DFT results

Q: What does LDA give for ordered Bi2S1.5Te1.5 (C2/m, no. 12)?
A: The energy of formation is -0.25 eV per atom.

Q: What does PET-OMAD-S (machine-learned potential) give for Nb2ReTi (P2/m, no. 10) (-2.4% equibiaxial strain in (001)) (remark: without LO-TO splitting)?
A: The top optical phonon is 246 cm⁻¹.

Q: What does r²SCAN give for ordered InP0.4As0.6 (Imm2, no. 44) (+0.75% equibiaxial strain in (010))?
A: The calculated band gap is 0.35 eV.
Experimentally, InP0.4As0.6 (alloy, F-43m) has a band gap of 0.79 eV (film, 77 K, photoluminescence).

Task: estimate the B3PW91 result for ordered W0.5Mo0.5Se2 (P-6m2, no. 187).
Answer: calculated smallest direct gap 2.314 eV
Experimentally, W0.5Mo0.5Se2 (alloy, P63/mmc) has a smallest direct gap of 1.6 eV (80 K, reflectance).

Task: estimate the LDA result for fluorite-type strontium fluoride.
Answer: bulk modulus 86 GPa
Experimentally, it has a bulk modulus of 71.3 GPa (fluorite, 295 K, adiabatic, ultrasonic pulse).

Task: estimate the PBEsol result for FePtNi2 (Pmm2).
Answer: lattice constant a 3.682 Å, lattice constant b 3.687 Å, lattice constant c 10.59 Å, density 12.76 g/cm³, mean distance to the nearest neighbour 2.516 Å and shortest distance from Fe to its first shell of neighbours 2.450 Å

Q: What does LDA give for BaO6PbZr2 (Pmm2, no. 25)?
A: The lattice constant a is 4.118 Å, the lattice constant b is 8.226 Å, the lattice constant c is 4.158 Å, the density is 7.345 g/cm³ and the longest distance from Ba to its first shell of neighbours is 3.109 Å.

Q: What does PBEsol give for AsBrCaMn (Pmm2, no. 25) (remark: not the ground state)?
A: The calculated band gap is 0.00 eV.